Al4PSbAs2 (space group Cm, No. 8) / PBE+D3 / hole effective mass (harmonic mean over directions) 0.243 m_0 / mixing energy relative to Al4PAs3 and Al4PSb3 in the Cm structure 20.45 meV atom⁻¹
MgCoGeO4 (space group Imma, No. 74), Al-for-Ge substitution, 1-in-4 replacement / GGA-PBEsol / a-axis length 5.842 Å / b-axis length 5.855 Å / c-axis lattice parameter 8.294 Å / mean distance between the dopant and its 6 nearest neighbours 1.937 Å / per-atom volume change ΔV/V_0 -1.396 %
W3Mo4 (space group C2/m), (110) surface, 12.9 Å film / GGA-PBEsol / mean density of states in a window of roughly ±0.2 eV centred on E_F 0.727 states/eV per atom
In3Al5P8 (space group Cm) / GGA-PBEsol / a-axis length 26.03 Å / b-axis length 3.974 Å / c-axis lattice parameter 6.876 Å
Ca2AuN (space group Cmcm) / r²SCAN / a-axis length 3.536 Å / b-axis length 18.10 Å / c-axis lattice parameter 4.916 Å [measured: a = 3.581, b = 18.064, c = 4.919 Å (diffraction, on the paper's own axes)]
CaHg (space group Cmmm), Ga substituting for Hg, under +1% of biaxial strain in the (110) plane, 1 in 16 / GGA-PBEsol / a-axis length 5.213 Å / b-axis length 5.312 Å / c-axis lattice parameter 3.756 Å / mean distance between the dopant and its 8 nearest neighbours 3.211 Å / per-atom volume change ΔV/V_0 -0.278 %
AlB2-type MgB2 (space group P6/mmm), (11-20) surface, 7.6 Å film / SevenNet-0 (machine-learned potential) / surface formation energy 2.2 J/m2
NaBiSSe (11-20) surface (space group R3m, No. 160), slab thickness = 8.3 Å / GGA-PBE / nearest-neighbor distance averaged over all atoms 2.675 Å / film thickness (nucleus to nucleus) 6.499 Å / minimum nearest-neighbour distance 2.571 Å
CsZr2As2 (space group I4/mmm, No. 139) / GGA-PBE (remark: doubtful: it includes the strain energy of another functional's geometry) / enthalpy of formation -0.7 eV per atom
Mn3Sn (0001) surface (space group P6_3/mmc, No. 194), slab thickness = 8.5 Å / LDA (remark: doubtful: it includes the strain energy of another functional's geometry) / surface formation energy 2.3 J/m2
NbWS2Te2, sheet / r²SCAN / electron work function 5.7 eV
ordered Ge0.125Si0.875 (space group R3, No. 146), Al-for-Si substitution (site 1 of 3), -1.5% (0001) biaxial strain ({111} of the parent cubic lattice), 1 out of 28 replaced / LDA (remark: doubtful: it includes the strain energy of another functional's geometry) / substitutional energy 0.2 eV
ordered Sn0.5Ge0.25Si0.25 (11-20) surface (space group R3m, No. 160), 6.4 Å thick hydrogen-passivated film / GGA-PBEsol / surface energy referenced to the bulk and molecular H2 0.365 J/m2
MnZn4Te5 (space group Cm, No. 8), neutral Mn-on-Te antisite (site 3 of 5), 30-atom simulation cell, with respect to the elemental phases / GGA-PBE (remark: doubtful) / ΔE_f 4.1 eV
CsCl-type YCu (110) surface, slab thickness = 4.8 Å / LDA / electron work function 3.3 eV
TiMoS2Se2 (space group P-6m2, No. 187) / LDA / mean density of states in a window of roughly ±0.4 eV centred on E_F 0.398 states/eV per atom
indium fluoride (InF3) (space group R-3c, No. 167), Sn-for-In substitution, doped with 12.5% tin / r2SCAN+D3(BJ)-ATM (remark: doubtful) / net spin magnetisation per cell 0.481 μ_B / maximum site-projected spin moment 0.072 μ_B
Bi4Se3SI4 (space group Pm, No. 6) / LDA (remark: doubtful: the cell and its end members may not have kept one structure) / mixing energy relative to BiSI and BiSeI in the Pnma structure 1.724 meV atom⁻¹
ordered InSe0.5S0.5 (space group R3m, No. 160), isolated sheet, 3-layer / PBE+D3(BJ) / nearest-neighbor distance averaged over all atoms 2.593 Å / distance between the outermost atomic planes 21.64 Å / mean interlayer spacing ⟨d⟩ 8.184 Å
tungsten sulfoselenide (WSeS) (space group C2/m, No. 12) / HSE06@PBE / calculated band gap 1.3 eV [measured: WSeS (P3m1): optical gap 1.84 eV (film, 1 layer, photoluminescence band centre)]
Sr2PdO3, (001)-oriented slab, ≈13 Å thick, Sr → Ca substitution at the outermost Sr sites / rev-vdW-DF2 / E_vac − E_CBM 3.4 eV
MnAl2Te4 (space group I-42m), Pb substituting for Al, 1 in 8 / GGA-PBE (remark: doubtful) / net spin magnetisation per cell 0.090 μ_B / maximum site-projected spin moment 4.151 μ_B
HfSeTe (space group P3m1, No. 156), isolated sheet, 1L / optB88-vdW / electron work function 4.9 eV
InGa2Sn3 (space group I-4m2, No. 119) / GGA-PBE / mean density of states in a window of roughly ±0.4 eV centred on E_F 0.573 states/eV per atom / max. Γ phonon freq. (computed cell) 151.0 cm-1
CuAgO (space group Cmme) / GGA-PBE / enthalpy of formation -0.3 eV per atom
pyrite-type ruthenium ditelluride, neutral O interstitial, 24-atom host supercell, Te-rich regime / r²SCAN / ΔE_f 0.7 eV
NiTiCl6 (space group R3, No. 146) / GGA-PBEsol (remark: doubtful) / m_e* 4.67 m_0
ZrTiPt2Sn2 (space group R3m, No. 160), neutral Pt-on-Zr antisite, 24-atom simulation cell, with respect to the elemental phases / GGA-PBE / ΔE_f 3.8 eV
MgAg2Al (space group Fm-3m, No. 225), neutral vacant Ag site, cell size N_atoms = 32 / GGA-PBE / mean density of states in a window of roughly ±0.4 eV centred on E_F 0.247 states/eV per atom
InAlAsBi (11-20) surface (space group R3m, No. 160), slab thickness = 15.6 Å / PET-OMAD-S (machine-learned potential) / surface formation energy 0.4 J/m2
Mg2VBr6 (space group P-31m) / MACE-MPA-0+D3(BJ) (machine-learned potential) / elastic stiffness constant C44 29.68 GPa / ν_VRH 0.253
lanthanum yttrium oxide (LaYO3) (space group P2_1/m, No. 11), (010) surface, slab thickness = 3.8 Å / GGA-PBEsol / nearest-neighbor distance averaged over all atoms 2.174 Å / film thickness (nucleus to nucleus) 2.412 Å / minimum nearest-neighbour distance 2.104 Å